DFT results

Formula & Symmetry & System & Theory & Remark & Result & experiment \\
\hline
GaP (gallium phosphide) & - & - & GGA-PBEsol & - & calculated min. direct gap 1.810 eV & smallest direct gap 2.78 eV (298 K, at zone centre) \\
LuTaP2Cl2 & R-3m & at a pressure of 6 GPa & PET-OMat-S (machine-learned potential) & - & atomic volume 18 Å³ per atom & - \\
Pt3RuSiGe3 & Pm & - & GGA-PBEsol & - & E_form -0.5 eV atom⁻¹ & - \\
Si2GeO6 & C222 & - & SevenNet-0 (machine-learned potential) & - & atomic volume 15 Å³ per atom & - \\
Hg3Zn3STe5 & P3m1 & - & GGA-PBEsol & - & E_form -0.2 eV atom⁻¹ & - \\
CaMgS2 & R-3m & in the SrMgS2 lattice & GGA-PBEsol & - & bulk elastic modulus 46 GPa & - \\
Sb2Te3 (antimony telluride) & - & 2D slab & PBE+D3(BJ) & - & conduction band minimum below the vacuum level 4.0 eV & - \\
beta-gallium(II) sulfide & P63/mmc & +0.8% biaxial strain parallel to (0001) & PBE+D3(BJ) & - & cell parameter a 3.617 Å; cell length c 15.31 Å; D_calc 3.896 g/cm3; mean nearest-neighbour distance 2.349 Å; minimum first-shell distance around S 2.349 Å; distance from S to its farthest first-shell neighbor 2.349 Å & unstrained GaS (2H hexagonal (beta), P63/mmc): a = 3.587, c = 15.504 Å (X-ray diffraction); unstrained GaS (P63/mmc): density 3.86 g/cm³ (298 K) \\
WO2Cl2 & Pmc21 & -3% uniaxial strain along [100] & LDA & doubtful & electron band mass 0.66 m0 & - \\
Hf2Si3C5 & P3m1 & +3% biaxial strain parallel to (11-20) & HSE06@PBE & - & calculated VBM–CBM gap 1.7 eV & - \\
vacancy-ordered double perovskite Rb2HfCl6 & Fm-3m & - & LDA & - & atomic volume 26 Å³ per atom & - \\
InAlO3 & C2/m & - & WC & doubtful: it includes the strain energy of another functional's geometry & E_form -2.3 eV atom⁻¹ & - \\
C5SiN8 & R-3m & - & PET-OMat-S (machine-learned potential) & - & c44 97.98 GPa; Hill-averaged Poisson ratio 0.245; estimated Vickers hardness (empirical correlation) 23.20 GPa; polycrystalline P-wave velocity 11.53 km/s; polycrystalline shear wave velocity 6.702 km/s; ΘD (elastic) 1161 K & - \\
Cd4S3Se & C2/m & -1% biaxial strain parallel to (001) & PET-OMAD-S (machine-learned potential) & - & strain energy 1.732 meV atom⁻¹; mean in-plane stress σ∥ (positive = tensile) -1.377 GPa & - \\
Cu6ZnBi & Pmm2 & -2% biaxial strain parallel to (010) & r²SCAN & - & electronic DOS in a window of about ±0.2 eV centered on the Fermi energy 0.282 states/eV per atom; strain energy 1.779 meV atom⁻¹; mean in-plane stress σ∥ (positive = tensile) -0.787 GPa & - \\
Ge3Si5 & P3m1 & - & HSE06 & - & calculated min. direct gap 1.034 eV & - \\
CoNi2Cu & P2/m & - & GGA-PBEsol & - & atomic volume 11 Å³ per atom & - \\
MgSn3O4 & Cm & in the MgZn3O4 lattice & GGA-PBE & - & mean nearest-neighbour distance 1.985 Å; average Sn-site bond length (4 nearest neighbors) 2.215 Å & - \\
Li2GaAlO4 & C2/m & +3% biaxial strain parallel to (001) & GGA-PBE & - & calculated VBM–CBM gap 4.4 eV & - \\
ZrSnTe4 & P3m1 & - & rev-vdW-DF2 & - & E_form -0.5 eV atom⁻¹ & - \\
Zn3GeSSe2Te & Pm & - & PET-OMAD-S (machine-learned potential) & without LO-TO splitting & maximum zone-center phonon frequency (no LO-TO splitting) 308 cm-1 & - \\
LiNbO2 & P3m1 & - & GGA-PBEsol & - & D_calc 5.579 g/cm3; mean nearest-neighbour distance 2.058 Å; cell parameter a 2.886 Å; cell length c 21.76 Å & - \\
KLiNb2O6 & R3 & -3% biaxial strain in the (0001) plane & GGA-PBE & - & atomic volume 15 Å³ per atom & - \\
K5CuSb2 & R-3m & (0001)-plane biaxial strain: +2.4%, cell clamped out of plane & PBEsol0 & - & calculated min. direct gap 2.105 eV & - \\